First-principles data

- CaSnTe2 (space group P4/mmm): r2SCAN+rVV10 volume per atom 32.1 Å³ per atom
- NdCsTe₂ (space group Fd-3m, no. 227): vdW-DF-cx volume per atom 40.3 Å³ per atom [experimental value: NdCsTe2 (R-3m): volume 40.78 Å³/atom (diffraction)]
- Sc₆Rb₂Se₉ (space group P-31m, no. 162): r2SCAN volume per atom 26.3 Å³ per atom
- GaIn₂O₄ (space group Fd-3m, no. 227): r2SCAN volume per atom 13.0 Å³ per atom
- Ti₃MnO₈ (space group C2/m, no. 12): HSE06 volume per atom 12.3 Å³ per atom
- B1 thorium monoselenide: r2SCAN+rVV10 volume per atom 26.0 Å³ per atom [experimental value: volume 25.35 Å³/atom (diffraction)]
- Ir₈Sc₇K₁₅O₃₀ (space group C2/m, no. 12): HSE06 volume per atom 13.1 Å³ per atom
- RhLa₂O₄ (space group Cmce, no. 64): r2SCAN volume per atom 14.6 Å³ per atom